Calculated properties

| Crystal | Symmetry | System | Method | Remark | Result | observed |
|---|---|---|---|---|---|---|
| ScCo2C | #180 | ε_[1-100] = -1.2%, uniaxial | PBEsol | - | volume 11 Å³/atom | - |
| ScAlN2 | #12 | same cell size and shape as GaAlN2 | PBEsol | - | electron effective mass 0.29 m_e | - |
| C20H12N4NiS8 | #2 | under an applied pressure of 3 GPa | r2SCAN+D3(BJ) | - | volume 11 Å³/atom | C20H12N4NiS8 (P-1) at ambient pressure: volume = 13.13 Å³/atom (293 K, diffraction) |
| In5Zn | #51 | - | r2SCAN | - | volume 25 Å³/atom | - |
| TiSnSSe3 | #8 | - | r2SCAN-L | - | density of states within about 0.2 eV of the Fermi level 0.268 states/eV per atom | - |
| In4SeS | #166 | under an applied pressure of 1 GPa | SevenNet-0 (machine-learned potential) | doubtful: it relaxed to a cell whose proportions differ from the given one's by over 8% | volume 27 Å³/atom | - |
| Mg3CdSn2S6 | #99 | - | vdW-DF2 | doubtful: it includes the strain energy of another functional's geometry | formation energy -0.9 eV/atom | - |
| Pd8Mn | #139 | - | MACE-MPA-0 (machine-learned potential) | - | formation energy -0.1 eV/atom | - |